Calculated properties

GGA-PBEsol predicts that AgCuSn in I4/mmm has an average volume per atom of 17.8 Å³ per atom.

GGA-PBE predicts that ScGaO3 in R-3 has an average volume per atom of 11.0 Å³ per atom.

AM05 gives Cd2SnSiO6 in R3 an average volume per atom of 11.6 Å³ per atom.

MACE-MPA-0 (machine-learned potential) predicts that cubic cesium lead iodide has an average volume per atom of 52.7 Å³ per atom. Experimentally, CsPbI3 (Pnma) has a volume of 44.39 Å³/atom (293 K, diffraction).

GGA-PBEsol gives SnPb3Se4 in Pm-3m an average volume per atom of 27.9 Å³ per atom.

SevenNet-l3i5 (machine-learned potential) gives PdNi2 in P-3m1 an average volume per atom of 12.7 Å³ per atom.

r2SCAN+rVV10 predicts that WMoSeTe3 in P2_1/m has an average volume per atom of 24.7 Å³ per atom.

GGA-PBE predicts that zinc blende silver iodide has an average volume per atom of 36.3 Å³ per atom. Experiment gives it a volume of 34.31 Å³/atom (diffraction).

PET-MAD-S 1.6 (machine-learned potential) predicts that coloradoite (mercury telluride) has an average volume per atom of 35.6 Å³ per atom. Measurements on it find a volume of 33.70 Å³/atom (diffraction).

GGA-PBE predicts that Co2NiSi6 in I4/mmm has an average volume per atom of 12.9 Å³ per atom.

SevenNet-l3i5 (machine-learned potential) predicts that strontium disilicide (SrSi2) in I4_1/amd has an average volume per atom of 22.9 Å³ per atom. Experiment gives it a volume of 22.63 Å³/atom (diffraction).

GGA-PBE predicts that Ga3As2Sb in Imm2 has an average volume per atom of 25.9 Å³ per atom.

MEAM (force field) gives L12 FePd3 an average volume per atom of 14.2 Å³ per atom.

GGA-PBE predicts that Pd4Se7S in R3 has an average volume per atom of 20.2 Å³ per atom.

GGA-PBEsol gives rock-salt KBr in Fm-3m an average volume per atom of 35.1 Å³ per atom. As measured, it has a volume of 35.94 Å³/atom (diffraction).

PET-OMat-S (machine-learned potential) predicts that K2BrCl in P4/mmm has an average volume per atom of 30.7 Å³ per atom.

PET-OMAD-S (machine-learned potential) gives AgAu in P4/mmm an average volume per atom of 16.8 Å³ per atom.

r2SCAN+rVV10 predicts that KWO3 in Pm-3m has an average volume per atom of 12.0 Å³ per atom.

PBE+D4 predicts that In2PN in P-4m2 has an average volume per atom of 20.5 Å³ per atom.

r²SCAN gives Ag3Sn in R-3m an average volume per atom of 18.8 Å³ per atom. Experiment gives Ag3Sn (Pmmn) a volume of 18.49 Å³/atom (diffraction).

GGA-PBE predicts that In2AsO5 in P-1 has an average volume per atom of 13.9 Å³ per atom.

GGA-PBEsol predicts that InGaSb2 in Cm has an average volume per atom of 24.8 Å³ per atom.

DFT-LDA gives TaNb3C4 in Pm-3m an average volume per atom of 10.8 Å³ per atom.

GGA-PBEsol gives sodium chloride (NaCl) in R-3m an average volume per atom of 21.9 Å³ per atom. As measured, NaCl (Fm-3m) has a volume of 22.43 Å³/atom (298 K, diffraction).